Compound, Space group, Method, Result, experiment
TaNbAsP, "Cm, no. 8", DFT (PBEsol), a 11.94 Å; unit-cell parameter b 3.363 Å; lattice constant c 10.16 Å, -
Ba2LaCu2TaO8, "P4/mmm, no. 123", DFT (PBE), a 4.005 Å; lattice constant c 12.25 Å, "a = 3.967, c = 12.052 Å (diffraction)"